Calculated properties

perovskite BaTiO3 with 4 Ti replaced by Sn in a supercell of 8 formula units, one SQS realization, cell and ions fully relaxed at 0 GPa, Cc, axes apc ≤ bpc ≤ cpc; r2SCAN+rVV10 (remark: not checked against measurements); unit-cell dimension a 4.061 Å; lattice constant b 4.066 Å; c-axis lattice constant 4.066 Å; formula unit volume Vfu 67.14 Å3; average bond angle at anions shared by neighboring octahedra 176.4 degrees
OsSi (space group Pm-3m); RPBE; unit cell dimension a 2.970 Å; vs observed: a = 2.963 Å (CsCl type)
layered hexagonal (held flat) AlN with Dy on 8.33% of the cation sites, stress-free, one quasi-random Al44Dy4N48 cell; r²SCAN (remark: not checked against measurements); a-axis length 3.352 Å; c-axis lattice parameter 4.257 Å
rutile TiO2 with 2 Ti replaced by Y and 1 oxygen vacancy in a supercell of 16 formula units, space group P1, lowest-energy configuration sampled, fully relaxed at zero pressure, a ≤ b in the parent rutile frame; LDA (remark: not checked against measurements; the rutile cell is partly reconstructed; the rutile cell can't hold a distortion that may lower it); unit-cell dimension a 4.587 Å; lattice constant b 4.612 Å; c-axis lattice constant 3.013 Å; formula unit volume Vfu 31.84 Å3; largest absolute difference between a cell angle and 90° 2.7 degrees
perovskite SrTiO3 with 3 Ba for Sr in 8 formula units, one quasi-random cell, stress-free, space group Cm, pseudocubic axes a ≤ b ≤ c; LDA (remark: not checked against measurements); unit-cell dimension a 3.888 Å; lattice constant b 3.891 Å; c-axis lattice constant 3.891 Å; formula unit volume Vfu 58.87 Å3; average bond angle at anions shared by neighboring octahedra 176.3 degrees
tetragonal diplatinum silicide; r²SCAN; unit cell dimension a 3.944 Å; c-axis lattice parameter 5.959 Å; vs observed: a = 3.933, c = 5.91 Å (tetragonal)
polar orthorhombic (Pca21) ZrO2 with Ca on 6.25% of the cation sites and W on 6.25% of the cation sites, stress-free, one quasi-random Zr28Ca2W2O64 cell; r2SCAN+rVV10 (remark: not checked against measurements); a-axis length 5.271 Å; b 5.067 Å; c-axis lattice parameter 5.092 Å
rutile TiO2 with 1 Sr for Ti and 2 F for O in 8 formula units, lowest arrangement found, stress-free, space group Imm2, the ideal rutile cell's axes a ≤ b; LDA (remark: not checked against measurements); unit-cell dimension a 4.898 Å; lattice constant b 4.898 Å; c-axis lattice constant 2.960 Å; formula unit volume Vfu 35.00 Å3; largest absolute difference between a cell angle and 90° 9.7 degrees
LaYbO3 in its perovskite form, relaxed to zero stress, Pnma symmetry, referred to the pseudocubic cell with a ≤ b ≤ c; GGA-PBEsol; unit-cell dimension a 4.152 Å; lattice constant b 4.152 Å; c-axis lattice constant 4.159 Å; formula unit volume Vfu 71.67 Å3
layered hexagonal (held flat) AlN with Sc on 25% of the cation sites, clamped to the wurtzite phase's (0001) plane at 0% biaxial strain, one quasi-random Al36Sc12N48 cell; r²SCAN (remark: not checked against measurements); a-axis length 3.223 Å; c-axis lattice parameter 4.480 Å
rutile TiO2 with 4 Al for Ti and 2 O vacancies in 12 formula units, lowest arrangement found, stress-free, space group Pmma, the ideal rutile cell's axes a ≤ b; LDA (remark: not checked against measurements); unit-cell dimension a 4.486 Å; lattice constant b 4.486 Å; c-axis lattice constant 2.917 Å; formula unit volume Vfu 29.31 Å3; largest absolute difference between a cell angle and 90° 3.3 degrees
Y-doped polar orthorhombic ZrO2 (Pca2₁) with Y on 12.5% of cation sites and charge-compensating vacancies on 3.12% of O sites, (111) layer biaxially strained by 0%, one Zr28Y4O62 quasirandom cell, no configurational averaging; LDA (remark: not checked against measurements; a more distorted form of the stress-free polar phase is lower); a-axis length 5.217 Å; b 5.061 Å; c-axis lattice parameter 5.108 Å
8-formula-unit perovskite SrHfO3 cell containing 1 Al and 1 Nb in place of Hf atoms, most stable configuration found, fully relaxed, P-1 symmetry, pseudocubic a ≤ b ≤ c; LDA (remark: not checked against measurements); unit-cell dimension a 3.989 Å; lattice constant b 3.991 Å; c-axis lattice constant 3.998 Å; formula unit volume Vfu 63.66 Å3; average bond angle at anions shared by neighboring octahedra 160.5 degrees; largest absolute difference between a cell angle and 90° 0.1 degrees
wurtzite-type BeO with zinc substituted on 33.3% of the cation sites, cell and ions relaxed to zero stress, single Be32Zn16O48 SQS cell; LDA (remark: not checked against measurements); a-axis length 2.839 Å; c-axis lattice parameter 4.612 Å
180° ferroelectric domain wall lying in the (11-20) plane of wurtzite Al0.750Y0.250N, (11-20) armchair IDB, one 240-site random-alloy cell; r2SCAN+rVV10; unit-cell parameter a in the single-domain state 3.282 Å; single-domain lattice constant c 5.138 Å
anatase cell of 8 TiO2 units with aluminum replacing 1 of the titanium atoms and 1 H in the interstices, energetically preferred among sampled configurations, mechanically free, P1 structure, axes a ≤ b of the anatase parent cell; GGA-PBEsol (remark: not checked against measurements); unit-cell dimension a 3.757 Å; lattice constant b 3.765 Å; c-axis lattice constant 9.521 Å; formula unit volume Vfu 33.66 Å3; largest absolute difference between a cell angle and 90° 0.3 degrees
NbSiAs (space group P4/nmm); r²SCAN; unit cell dimension a 3.503 Å; c-axis lattice parameter 7.920 Å; vs observed: a = 3.491, c = 7.899 Å (diffraction)
lithium and scandium co-doped ZnO, rocksalt phase, at 25% and 25% of the cation sites, respectively, cell and ions relaxed to zero stress, single Zn24Li12Sc12O48 SQS cell; GGA-PBEsol (remark: not checked against measurements); a-axis length 4.280 Å
wurtzite-type AlN with scandium substituted on 8.33% of the cation sites, (0001) layer biaxially strained by +3%, one Al44Sc4N48 quasirandom cell, no configurational averaging; LDA (remark: not checked against measurements); a-axis length 3.219 Å; c-axis lattice parameter 4.821 Å
TaOsTe4 (space group Pmn21), axes a < b < c; r²SCAN (remark: without dispersion, so weakly bound layers or chains may lie too far apart); unit cell dimension a 3.777 Å; lattice constant b 12.452 Å; c-axis lattice parameter 14.016 Å
sphalerite-type GaN with Lu occupying 16.7% of the cation sublattice, cell and ions relaxed to zero stress, single Ga40Lu8N48 SQS cell; r²SCAN (remark: not checked against measurements); a-axis length 4.600 Å
wurtzite-type GaN with indium substituted on 33.3% of the cation sites, (0001) layer biaxially strained by -3%, one Ga32In16N48 quasirandom cell, no configurational averaging; r2SCAN+rVV10 (remark: not checked against measurements); a-axis length 3.197 Å; c-axis lattice parameter 5.447 Å
wurtzite AlN with Ca on 16.7% of the cation sites and Zr on 16.7% of the cation sites, stress-free, one quasi-random Al32Ca8Zr8N48 cell; GGA-PBEsol (remark: not checked against measurements); a-axis length 3.310 Å; c-axis lattice parameter 5.137 Å
wurtzite-type AlN with antimony substituted on 25% of the cation sites, cell and ions relaxed to zero stress, single Al36Sb12N48 SQS cell; HSE (remark: not checked against measurements); a-axis length 3.250 Å; c-axis lattice parameter 5.159 Å
Ca/Ge co-substituted wurtzite AlN with cation-site fractions of 25% Ca and 25% Ge, cell and ions relaxed to zero stress, single Al24Ca12Ge12N48 SQS cell; GGA-PBEsol (remark: not checked against measurements); a-axis length 3.285 Å; c-axis lattice parameter 5.188 Å
sphalerite-type GaN with Dy occupying 16.7% of the cation sublattice, cell and ions relaxed to zero stress, single Ga40Dy8N48 SQS cell; r²SCAN (remark: not checked against measurements); a-axis length 4.624 Å
perovskite SrTiO3 with 1 Sr replaced by Mg in a supercell of 8 formula units, stress-free, space group Amm2, pseudocubic axes a ≤ b ≤ c; r2SCAN+rVV10 (remark: not checked against measurements); unit-cell dimension a 3.845 Å; lattice constant b 3.923 Å; c-axis lattice constant 3.923 Å; formula unit volume Vfu 59.17 Å3; average bond angle at anions shared by neighboring octahedra 165.8 degrees; largest absolute difference between a cell angle and 90° 0.8 degrees
polar Pca2₁ Hf0.5Zr0.5O2 with cation-site fractions of 6.25% Ca and 12.5% Nb, cell and ions relaxed to zero stress, single Hf13Zr13Nb4Ca2O64 SQS cell; r2SCAN+rVV10 (remark: not checked against measurements); a-axis length 5.256 Å; b 5.033 Å; c-axis lattice parameter 5.070 Å
GaN in the flat-layer P6_3/mmc-type hexagonal structure (planarity imposed), with Zn on 33.3% and Nb on 16.7% of cation sites, cell and ions relaxed to zero stress, single Ga24Zn16Nb8N48 SQS cell; r²SCAN (remark: not checked against measurements); a-axis length 3.380 Å; c-axis lattice parameter 4.723 Å
lanthanum- and aluminum-doped Pca2_1 ZrO2 with the two dopants on 6.25% and 6.25% of the cation sites respectively and 3.12% of the O sites vacant for charge compensation, cell and ions relaxed to zero stress, single Zr28La2Al2O62 SQS cell; GGA-PBEsol (remark: not checked against measurements; the polar phase is strongly distorted); a-axis length 5.259 Å; b 5.085 Å; c-axis lattice parameter 5.113 Å
Lu5Pb3 (space group P63/mcm); r²SCAN; unit cell dimension a 8.804 Å; c-axis lattice parameter 6.442 Å
anatase TiO2 with 2 Y for Ti and 1 W for Ti in 8 formula units, lowest arrangement found, stress-free, space group P1, the ideal anatase cell's axes a ≤ b; LDA (remark: not checked against measurements; the anatase cell is partly reconstructed); unit-cell dimension a 3.692 Å; lattice constant b 3.793 Å; c-axis lattice constant 10.502 Å; formula unit volume Vfu 36.14 Å3; largest absolute difference between a cell angle and 90° 10.2 degrees